Computed values

At the revPBE level, orthorhombic Bi1 Mn2 O5 (space group Pbam) shows a cell volume per atom of 12 A^3/atom. Measurements on Bi1 Mn2 O5 (Pbam) find a volume of 11.59 Å³/atom (diffraction). At the rVV10 level, C14 TaMn$_{2}$ (remark: in its own antiferromagnetic order) shows a magnetic moment of 0.0 μB/atom.